Computed values

CdGa4As4Se (space group R3m), +1% uniaxial strain along [11-20]
functional: PBEsol
atomic volume: 23.8 Å³/atom

HfTaNb₂O₈ (space group C2/m)
functional: PET-OMat-S (machine-learned potential)
bulk modulus B_0: 206 GPa

Cd2GeSe4 (space group Ama2)
functional: LDA
remark: doubtful: it includes the strain energy of another functional's geometry
total energy with respect to the I4̄2m-ordered phase: 86.78 meV per atom

SnSSe (space group Ima2), Ima2 order with 57% unlike pairs
functional: mBJ
computed VBM–CBM gap: 2.46 eV
expt.: SnSSe (alloy, P-3m1): band gap 1.59 eV (nanostructure, diffuse reflectance)